DFT results

(101̄1) elemental silicon-XII surface, H-terminated 5.8 Å slab; WC; electron affinity (EA): 3.5 eV
alpha-Al2O3 (R-3c), (0001) surface, 10.8 Å film; HSE06@PBE; electron affinity (EA): 1.4 eV; vs expt.: Al2O3 (phase not stated): electron affinity = 1.92 eV
Al₅In₃Ga₄Te₂Se₁₀, nanosheet; PBE+D4 (remark: doubtful); electron affinity (EA): 3.8 eV
Sb₂SeTe₂, nanosheet; HSE06 (remark: doubtful); electron affinity (EA): 4.2 eV
ZrO2, (100) film, about 10 Å thick; PBEsol; electron affinity (EA): 3.8 eV
(100) orthorhombic copper germanium selenide surface (Imm2), thickness t = 4.0 Å; PBEsol; electron affinity (EA): 4.2 eV
(110) 3C-carborundum surface, H-terminated 9.3 Å slab; PBEsol; electron affinity (EA): 3.0 eV
(010) TaAsO surface (P2₁/c), thickness t = 5.6 Å; r2SCAN; electron affinity (EA): 4.6 eV
WS₂ (tungsten(IV) sulfide) (P6₃/mmc), nanosheet, 3-layer stack; LDA; electron affinity (EA): 4.2 eV; vs expt.: WS2 (R3m): electron affinity = 3.62 eV (film, 1 layer, inverse photoemission with UPS)
W₂Mo₂Se₇Te (Pm), nanosheet, 2-layer stack; LDA (remark: doubtful); electron affinity (EA): 4.3 eV
AlSb, (110) film, about 13 Å thick, with P for the outermost Sb; r²SCAN+rVV10; electron affinity (EA): 4.3 eV
(100) tetragonal zirconium oxide sulfide surface (P4/nmm), thickness t = 19.9 Å; LDA; electron affinity (EA): 5.1 eV